DFT results

MgIn2SnAs4 in I-42m
functional: r2SCAN+rVV10
volume: 27.7 Å³ per atom

BaTaO3F in Cmc21
functional: r²SCAN
volume: 15.1 Å³ per atom

SrAcTl2 in Fm-3m
functional: GGA-PBE
volume: 35.2 Å³ per atom

TlNi2S3 in R-3m
functional: r2SCAN+rVV10
volume: 18.9 Å³ per atom

Ba2AgS2I2 in I4/mmm
functional: r2SCAN+rVV10
volume: 31.5 Å³ per atom

KLiO in P4/nmm
functional: r²SCAN
volume: 17.7 Å³ per atom

KZnSb in P4/nmm
functional: HSE
volume: 29.2 Å³ per atom
experimental value: KZnSb (P63/mmc): volume 31.24 Å³/atom (diffraction)

Na2LuO2 in R-3m
functional: r2SCAN+rVV10
volume: 16.7 Å³ per atom

K7Na3Cl10 in R-3m
functional: r²SCAN
volume: 28.2 Å³ per atom

CoCuAl2 in Cmme
functional: r²SCAN
volume: 12.1 Å³ per atom

scheelite-type ScPO4
functional: r²SCAN
volume: 9.6 Å³ per atom
experimental value: ScPO4 (I41/amd): volume 10.50 Å³/atom (diffraction)

K3Tl2Cl5 in P4/mmm
functional: r2SCAN+rVV10
volume: 26.6 Å³ per atom

V3B3C in Cmcm
functional: r²SCAN
volume: 8.5 Å³ per atom

NH3OF4 in P1
functional: r2SCAN+rVV10
volume: 10.4 Å³ per atom

CaMgAsI in P-3m1
functional: HSE06+D3
volume: 27.8 Å³ per atom

delafossite AgGaO2 in R-3m
functional: r2SCAN+rVV10
volume: 11.8 Å³ per atom
experimental value: AgGaO2 (Pna21): volume 13.59 Å³/atom (293 K, diffraction)